formula & space group & case & theory & remark & volume per atom [Å^3/atom] & observed \\
\hline
Ga8Se5S3 & P3m1, no. 156 & - & SevenNet-0+D3(BJ) (machine-learned potential) & - & 23.6 & - \\
ZnBi2O6 & Pmn21 & +2.4% uniaxial strain along [010] & MACE-MPA-0 (machine-learned potential) & doubtful & 14.4 & - \\
BaAl2ZrO6 & R32, no. 155 & - & r²SCAN & - & 10.8 & - \\
rutile GeO2 & - & external pressure of 7.5 GPa & LDA & - & 9.0 & GeO2 (P42/mnm) at ambient pressure: volume = 9.23 Å³/atom (diffraction) \\
Cs2BiSbTe4 & C2/m & - & PET-MAD-S 1.6 (machine-learned potential) & - & 40.8 & - \\
InAl2BSb4 & R3m, no. 160 & - & LDA & - & 26.9 & - \\
CsRbAgInI6 & F-43m, no. 216 & - & PET-MAD-S 1.6 (machine-learned potential) & - & 41.3 & - \\
TaNbN & P3m1, no. 156 & +1% [0001] uniaxial strain & r²SCAN & - & 13.7 & - \\
Cu3Au-type PtNi3 & - & external pressure of 2 GPa & PET-OMat-S (machine-learned potential) & - & 12.0 & - \\
OsFeNi6 & C2/m, no. 12 & ε_biax = +3% in the (001) plane & GGA-PBE & - & 11.8 & - \\
AgO2 & P42/mnm & - & PW91 & - & 15.9 & - \\
Pb2C & Imma, no. 74 & - & GGA-PBEsol & - & 24.0 & - \\
Ca2TiSnO6 & Pmm2 & - & GGA-PBE & - & 13.0 & - \\
trigonal Mg3As2 & - & ε_biax = -1% in the (10-10) plane & revTPSS & - & 21.0 & unstrained Mg3As2 (Pn-3m): volume = 22.70 Å³/atom (diffraction) \\
VW3Ge4Si4 & Imm2, no. 44 & - & revTPSS & - & 13.9 & - \\
GeWO5 & I4mm, no. 107 & external pressure of 8 GPa & GGA-PBE & - & 15.6 & - \\
Ga3YN4 & P3m1, no. 156 & - & SevenNet-0+D3(BJ) (machine-learned potential) & - & 13.1 & - \\
Ta3Nb4Ru7 & P4mm, no. 99 & ε_biax = +1.5% in the (001) plane & PET-OMat-S (machine-learned potential) & - & 16.4 & - \\
Ga6SeS5 & Cm, no. 8 & ε_biax = +2% in the (100) plane & SevenNet-l3i5+D3(BJ) (machine-learned potential) & - & 22.4 & - \\
SnPbS2 & P4/nmm, no. 129 & - & PET-OMAD-S (machine-learned potential) & - & 24.7 & - \\
V2Ni & Fm-3m, no. 225 & - & LDA & - & 13.6 & - \\
Ba2SrTi3O9 & Amm2, no. 38 & ε_biax = +1.6% in the (001) plane & rigid-ion Morse (force field) & doubtful & 12.9 & - \\
AuPd3Sn4 & C2/m, no. 12 & - & PET-OMat-S (machine-learned potential) & - & 21.4 & - \\
NiAs-type TiAs & - & ε_biax = +1.6% in the (0001) plane & optB86b-vdW & - & 17.8 & - \\